Crystal	Space group	System	Theory	Remark	Result	observed
DyVO4	I41/amd	-	r²SCANh	-	a 7.105 Å; c-axis length 6.256 Å	a = 7.143, c = 6.313 Å (diffraction)
ferroelectric LiTaO$_3$	-	-	r²SCAN0	-	a 5.106 Å; c-axis length 13.728 Å	a = 5.152, c = 13.778 Å (stoichiometric composition)
Cu3N	Pm-3m	-	BEEF-vdW	the highest polar mode's	zone-centre transverse optical phonon frequency 601 1/cm	-
B2 CsI	-	-	r²SCAN+D4	-	orientation-averaged shear modulus G 8.01 GPa; effective isotropic Young modulus Y 19.9 GPa; Poisson's ratio of a randomly oriented polycrystal 0.243; C$_{11}$ 25.1 GPa; C$_{12}$ 6.8 GPa; C$_{13}$ 6.8 GPa	shear modulus = 7.1 GPa (cubic, polycrystal, 293 K), Young's modulus = 18 GPa (cubic, 293 K, polycrystal average from single-crystal data), Poisson's ratio = 0.255 (CsCl type, 286 K, Hill average of single-crystal elastic constants, ultrasonic pulse), C11 = 24.5 GPa (single crystal, 293 K, ultrasonic), C12 = 6.6 GPa (cubic, single crystal, 298 K)
hcp Zr	-	-	rev-vdW-DF2	-	a 3.206 Å; c-axis length 5.140 Å	a = 3.22 Å
KTP-type TlTiO(PO$_4$)	-	-	r²SCAN+rVV10	-	computed electronic band gap 2.96 eV	-
Cd$_{12}$Ge$_{17}$B$_8$O$_{58}$	P$\bar{4}$	-	vdW-DF3-opt2	-	computed direct gap E$_g$^dir 2.11 eV	-
triclinic CuWO$_4$	-	at the r2SCAN geometry	B3LYP	-	computed electronic band gap 3.52 eV	band gap = 2.25 eV
BaTi$_5$O$_{11}$	P2$_1$/c	-	HSEsol	-	computed direct gap E$_g$^dir 4.35 eV	-
Ba4Ag3Ge20	Pm-3n	-	rev-vdW-DF2	-	a 10.910 Å	a = 10.847 Å (clathrate type I, 298 K)
CuP2	P21/c	-	DFT (PBE)	-	a 5.811 Å; b 4.833 Å; c-axis length 7.553 Å; interaxial angle β 112.55 °	a = 5.8, b = 4.806, c = 7.526 Å (X-ray diffraction, on the paper's own axes)
defect chalcopyrite HgIn$_2$Se$_4$	-	structure relaxed with r2SCAN+rVV10	DD-RSH-CAM with spin-orbit coupling	-	computed direct gap E$_g$^dir 1.61 eV	band gap = 1.45 eV
Pd$_2$Ga	Pnma	-	BLYP	-	a 5.915 Å; b 4.093 Å; c-axis length 8.003 Å	a = 5.483, b = 4.056, c = 7.786 Å (295 K, diffraction, on the paper's own axes)
cubic KMnF$_3$	-	-	HSEsol	in its own antiferromagnetic order	total magnetic moment per atom 0.00 μB per atom	-
scheelite-type LiGdF$_4$	-	-	BLYP	-	computed direct gap E$_g$^dir 4.59 eV	-
Ba2TiGe2O8	Cmm2	-	r²SCAN+D3	-	formation energy per atom -2.72 eV per atom	-
LaCu$_2$	P6/mmm	-	r²SCANh	-	formation energy per atom -0.20 eV per atom	-
LaV$_2$Al$_{20}$	Fd$\bar{3}$m	-	vdW-DF2	-	longitudinal elastic wave velocity 6.65 km s⁻¹; transverse sound speed c$_T$ 3.99 km s⁻¹; Debye characteristic temperature 505 K	Debye temperature = 525 K (CeCr2Al20-type cubic, ceramic, calorimetric, heat capacity)
La$_2$S$_3$	Pnma	-	r²SCANh	-	a 7.624 Å; b 4.158 Å; c-axis length 15.918 Å	a = 7.66, b = 4.22, c = 15.95 Å (diffraction, on the paper's own axes)
Ni3Sn-type Mg$_3$Cd	-	-	r²SCAN+rVV10	-	binding energy per atom relative to free atoms 1.77 eV per atom	-
Cs2CdSn3Se8	P212121	on the r2SCAN+rVV10 structure	G0W0 from r²SCAN, plus r²SCAN's shift by spin-orbit coupling	-	computed direct gap E$_g$^dir 2.39 eV	band gap = 2.16 eV (orthorhombic)
D022 VPt$_3$	I4/mmm	-	LAK	-	spin contribution to the V magnetic moment 1.52 Bohr magnetons; spin contribution to the Pt magnetic moment 0.13 Bohr magnetons	VPt3 (phase not stated): ordered moment = 1 μB (for V, 1.7 K, atomically ordered)
RbSc(SeO3)2	P63mc	on the r2SCAN structure	B3LYP	-	computed electronic band gap 6.22 eV	optical gap = 4.9 eV (298 K, UV-vis diffuse reflectance)
Ag$_2$GeS$_3$	Cmc2$_1$	-	optB88-vdW	-	formation energy per atom -0.24 eV per atom	formation enthalpy = -198 kJ/mol (298 K, EMF)